DFT results

According to LDA, the (010) surface of Ga2AlAs2Sb (Cm) (4.2 Å film) has an electron affinity (EA) of 3.83 eV.
At the revPBE level, a (110) slab of tin hafnium oxide (SnHfO4) (I4_1md) (9.7 Å film) shows an electron affinity (EA) of 5.04 eV.
According to GGA-PBEsol, a (010) slab of indium gallium aluminum phosphide (InGaAlP3) (Cm) (3.9 Å film) has an electron affinity (EA) of 3.77 eV.
At the revPBE level, a neutral W vacancy (VW) in a sheet of tungsten sulfide (WS2) (36-atom cell) shows an electron affinity (EA) of 5.27 eV.
At the LDA level, a freestanding sheet of Sb2S3 (R-3m) (3 layers) shows an electron affinity (EA) of 5.48 eV.
At the rev-vdW-DF2 level, a freestanding sheet of Sb2SeTe2 (Cm) (1 layer) (remark: doubtful) shows an electron affinity (EA) of 4.71 eV.
According to LDA, the (110) surface of rutile TiO2 (P42/mnm) (9.7 Å film) has an electron affinity (EA) of 6.36 eV. In the lab, TiO2 (rutile, P42/mnm) shows an electron affinity of 3.9 eV (approximate).
According to LDA, a freestanding sheet of Ga6TeSe2S3 (remark: doubtful) has an electron affinity (EA) of 4.09 eV.
According to PBE+D3(BJ), a freestanding sheet of cadmium chloride (CdCl2) (R-3m) (5 layers) has an electron affinity (EA) of 4.38 eV.
According to HSE06@PBE, an alpha-Al2O3(0001) slab (4.3 Å film) has an electron affinity (EA) of 1.84 eV. When Al2O3 (phase not stated) is measured, the electron affinity is 1 eV.
At the HSE06@PBE level, the (11-20) surface of α-LiAlO2 (R-3m) (7.1 Å film) shows an electron affinity (EA) of 2.08 eV.
According to HSE06@PBE, a 3C-SiC(110) slab (15.4 Å film, hydrogen-capped) has an electron affinity (EA) of 3.03 eV.
According to GGA-PBEsol, the (110) surface of zinc-blende ZnS (F-43m) (7.6 Å film) has an electron affinity (EA) of 3.60 eV. In experiments on the (110) surface of ZnS (F-43m), the electron affinity is 3.8 eV ((110) face, photoemission ionisation energy minus band gap).
At the rev-vdW-DF2 level, a freestanding sheet of orthorhombic PdS2 (4 layers) shows an electron affinity (EA) of 4.85 eV.
At the GGA-PBE level, a rutile HfO2(001) slab (11.2 Å film) shows an electron affinity (EA) of 2.00 eV. In experiments on HfO2 (phase not stated), the electron affinity is 2.5 eV.
At the HSEsol level, a (001) slab of cesium oxide (Cs2O) (Pnnm) (4.2 Å film) shows an electron affinity (EA) of 0.92 eV. In experiments on Cs2O (phase not stated), the electron affinity is 0.6 eV (layer in Ag-O-Cs photocathode).
According to GGA-PBE, an In5P3As2(010) slab (Cm) (4.3 Å film) has an electron affinity (EA) of 3.57 eV.
At the rev-vdW-DF2 level, a freestanding sheet of Sc2Ge2S5 (P-3m1) (2 layers) shows an electron affinity (EA) of 5.19 eV.
At the PBE+D3(BJ) level, a freestanding sheet of CdI2-type HfS2 (2 layers) shows an electron affinity (EA) of 5.18 eV.
According to PBEsol+D3, the (11-20) surface of LiNbO3-type ZnGeO3 (R3c) (7.5 Å film) has an electron affinity (EA) of 5.66 eV.
According to GGA-PBEsol, a Ga2Al3P2As3(100) slab (Imm2) (8.0 Å film) has an electron affinity (EA) of 4.28 eV.
At the PBE+D3(BJ) level, a (110) slab of aluminum arsenide (AlAs) (6.0 Å film) shows an electron affinity (EA) of 5.05 eV. Experiment gives AlAs (zincblende, F-43m) an electron affinity of 3.5 eV (298 K).
According to r²SCAN, an Al2AsSb(11-20) slab (R3m) (10.5 Å film) has an electron affinity (EA) of 4.39 eV.
At the PBE+D3(BJ) level, a freestanding sheet of Pt3SSe5 (P31m) (2 layers) (remark: doubtful) shows an electron affinity (EA) of 4.74 eV.
At the rSCAN level, the (11-20) surface of NaBiS2 (R-3m) (12.2 Å film) shows an electron affinity (EA) of 3.03 eV.
According to HSE06@PBE, a CsGaS2-mC16(001) slab (C2/c) (5.5 Å film) has an electron affinity (EA) of 1.68 eV.
At the HSE06@PBE level, a freestanding sheet of bismuth niobium carbide (BiNbC2) (R3m) (1 layer) (remark: doubtful) shows an electron affinity (EA) of 4.58 eV.
At the PBEsol+D3(BJ) level, a (010) slab of magnesium zinc oxide (MgZn3O4) (Amm2) (7.9 Å film) shows an electron affinity (EA) of 5.85 eV.
According to r²SCAN, a (11-20) slab of indium gallium aluminum phosphide (InGa3AlP5) (R3m) (5.9 Å film) has an electron affinity (EA) of 4.88 eV.
At the r2SCAN+D3(BJ) level, a freestanding sheet of 6H-CdI2 (P-3m1) (2 layers) shows an electron affinity (EA) of 3.82 eV.
According to GGA-PBE, a (11-20) slab of silver copper bromide (AgCuBr2) (R3m) (8.4 Å film) has an electron affinity (EA) of 4.21 eV.
At the BLYP level, a Cd2PCl(11-20) slab (R3m) (10.8 Å film) shows an electron affinity (EA) of 3.87 eV.